Simulation summary

Formula; Symmetry; Case; Theory; Remark; Result; experiment
bcc V; -; +1.5% uniaxial strain along [111], other dimensions held; r²SCAN+rVV10; -; "density of states within about 0.2 eV of the Fermi level 1.707 states/eV per atom; mean Fermi velocity 4.062 10⁵ m/s; Drude plasma energy (mean over directions) 8.119 eV; Drude plasma energy (in the basal plane) 8.095 eV; Drude plasma energy (along c) 8.168 eV; resistivity times mean free path, ρλ (mean over directions) 3.553 10⁻¹⁶ Ω m²"; unstrained V (Im-3m): plasma energy = 4.92 eV (from infrared Drude fit, optical), plasma energy = 5.16 eV (Drude fit by eye to infrared optical constants)
MgB2SeS3; Cm; +2.25% biaxial strain in the (100) plane, other dimensions held; r²SCAN; -; "energy relative to the unstrained cell 7.145 meV/atom; mean in-plane stress, positive in tension 2.689 GPa"; -
AlGaIn2N4; I-4; -; PET-OMat-S (machine-learned potential); -; "mean lattice thermal conductivity at 300 K 47.66 W/(m K); lattice thermal conductivity across the c axis at 300 K 49.75 W/(m K); lattice thermal conductivity along the c axis at 300 K 43.50 W/(m K); mean lattice thermal conductivity at 300 K with a single isotope of each element 48.31 W/(m K)"; -
CGe3Sn2; P3m1; +2.4% biaxial strain in the (10-10) plane; r²SCAN; -; "lattice constant c 10.12 Å; density 5.570 g/cm³; mean distance to the nearest neighbour 2.315 Å; shortest distance from Ge to its first shell of neighbours 2.017 Å; longest distance from Ge to its first shell of neighbours 2.576 Å; strain normal to the (10-10) plane -1.372 %"; -
HgLi2MgSb2; P-4m2; -; SOGGA; without LO-TO splitting; highest zone-center phonon 318 cm⁻¹; -
CaI2; R-3m; -; r²SCAN+D3(BJ); -; lowest optical phonon at the zone centre (negative if imaginary) 71.14 cm⁻¹; -
BiBr3Cl3HgK; P1; -; SOGGA; doubtful: it includes the strain energy of another functional's geometry; formation energy -1.0 eV per atom; -
F6HfSr; R-3m; -; r²SCAN; -; electron effective mass 0.79 electron masses; -
ordered Al1.25Ga0.75O3; P1; -; PET-MAD-S 1.6 (machine-learned potential); -; volume 9 Å³ per atom; -
Cd3HgSTe3; Pm; at 1.5 GPa; PBEsol; -; lowest optical phonon at the zone centre (negative if imaginary) 14.20 cm⁻¹; -
NbO5V; P4/nmm; at 6 GPa; TASK; -; calculated smallest direct gap 2.550 eV; -
AuCuI4RbTl; C2; -; r²SCAN; -; electron effective mass 1.67 electron masses; -
Al2As7Ga2In3; R3m; -; r²SCAN; -; volume 25 Å³ per atom; -
MgN2Zr; R-3m; -; B3PW91; -; calculated smallest direct gap 3.615 eV; -
MoPtRhRu; Pmmm; -; HSEsol; -; "density of states within about 0.2 eV of the Fermi level 0.637 states/eV per atom; mean Fermi velocity 5.186 10⁵ m/s"; -
Co2Mo; Immm; +2% biaxial strain in the (001) plane; r²SCAN+rVV10; -; "density of states within about 0.2 eV of the Fermi level 0.787 states/eV per atom; mean Fermi velocity 3.564 10⁵ m/s; spin polarisation near the Fermi level -34.63 %; largest spin moment on one atom 1.481 μB"; -